Simulation summary

At the GGA-PBEsol level, cubic TiMnCoSn [F$\bar{4}$3m] (-1.5% isotropic strain within the (001) plane) shows a V/N of 13.2 Å3/atom.
At the HSE level, orthorhombic ScGe$_{2}$ [Cmcm] (-1% isotropic strain within the (001) plane) shows a V/N of 18.0 Å3/atom.
At the MACE-MPA-0+D3(BJ) (machine-learned potential) level, KNaTa2O6 [Fm-3m] shows a V/N of 12.7 Å3/atom.
According to r²SCAN, orthorhombic Hf$_{3}$NbC$_{2}$N$_{2}$ [Cmmm] has a V/N of 11.8 Å3/atom.
According to r²SCAN, CdPtSn2O6 [Cmmm] (+1.5% uniaxial strain along [001]) has a V/N of 12.7 Å3/atom.
At the GGA-PBEsol level, Bi3SbO2Te4 [Cm] shows a V/N of 28.0 Å3/atom.
According to HSE, KNaTiF6 [P312] has a V/N of 16.9 Å3/atom.
According to HSE12s, Au2Al [Fm-3m] has a V/N of 18.3 Å3/atom.
According to GGA-PBEsol, tetragonal Ti$_{2}$TaSb [P4/mmm] has a V/N of 17.5 Å3/atom.
At the HSE level, Pt4ZnCuAl2 [Cmmm] shows a V/N of 14.0 Å3/atom.
At the SevenNet-l3i5 (machine-learned potential) level, In4Sb3P [Cm] (+2% uniaxial strain along [001]) shows a V/N of 34.1 Å3/atom.
At the MACE-MPA-0 (machine-learned potential) level, rhombohedral ordered Zn$_{0.5}$Cd$_{0.5}$SnO$_{3}$ [R3] shows a V/N of 12.3 Å3/atom.
According to HSE12, monoclinic PtAu$_{5}$ [C2/m] has a V/N of 17.1 Å3/atom.
According to PET-OMat-S (machine-learned potential), alarsite (AlAsO$_{4}$) (-0.75% isotropic strain within the (0001) plane) has a V/N of 14.4 Å3/atom. When unstrained AlAsO4 (P3121) is measured, the volume is 13.66 Å³/atom (diffraction).
At the SevenNet-l3i5 (machine-learned potential) level, cubic FeIr$_{7}$ [Fm$\bar{3}$m] (external pressure of 10 GPa) (remark: not the ground state) shows a V/N of 13.8 Å3/atom.
According to LDA, orthorhombic Ni$_{2}$Te [Cmcm] has a V/N of 16.2 Å3/atom.
According to PET-OMat-S (machine-learned potential), monoclinic SrAsH [P2$_{1}$/m] has a V/N of 22.6 Å3/atom.
According to rVV10, SbSeCl [Cmc21] has a V/N of 28.7 Å3/atom.
At the r²SCAN level, trigonal BaTiNb$_{2}$O$_{8}$ [P$\bar{3}$m1] shows a V/N of 17.0 Å3/atom.
According to HSE, tetragonal Hf$_{2}$Ni$_{2}$GaSb [I$\bar{4}$2d] has a V/N of 17.7 Å3/atom.
According to GGA-PBEsol, rhombohedral LaPtNiSi [R3m] has a V/N of 18.5 Å3/atom.
At the MACE-MPA-0 (machine-learned potential) level, cubic Ba$_{2}$BiO$_{6}$ [Fm$\bar{3}$m] shows a V/N of 17.7 Å3/atom.
According to vdW-DF3-opt1, hexagonal CsCdP [P6$_{3}$/mmc] has a V/N of 31.7 Å3/atom.
According to r2SCAN+D3(BJ), monoclinic PdNiTe$_{4}$ [P2/m] has a V/N of 23.4 Å3/atom.
At the WC level, hexagonal YNi$_{3}$Cu$_{2}$ [P6/mmm] (+1.5% isotropic strain within the (0001) plane) shows a V/N of 13.7 Å3/atom.
According to GGA-PBEsol, rhombohedral KTaO$_{3}$ [R$\bar{3}$] has a V/N of 15.1 Å3/atom. In the lab, KTaO3 (Pm-3m) shows a volume of 12.69 Å³/atom (298 K, diffraction).
At the r2SCAN+D3(BJ)-ATM level, rhombohedral NaNCO [R$\bar{3}$] shows a V/N of 17.4 Å3/atom.
At the HSE level, orthorhombic ZrAgIn [Cmcm] shows a V/N of 20.5 Å3/atom.
At the PET-MAD-S 1.6 (machine-learned potential) level, HgZn2SSe2 [P3m1] shows a V/N of 23.8 Å3/atom.
According to r²SCAN, rhombohedral InAl$_{3}$NSb$_{3}$ [R3m] has a V/N of 24.5 Å3/atom.
According to vdW-DF, RuIn3 [P42/mnm] (+0.8% uniaxial strain along [110]) has a V/N of 24.8 Å3/atom.
At the r²SCAN level, hexagonal La$_{2}$SeSHF [P$\bar{6}$m2] ((2,2) superlattice) shows a V/N of 19.8 Å3/atom.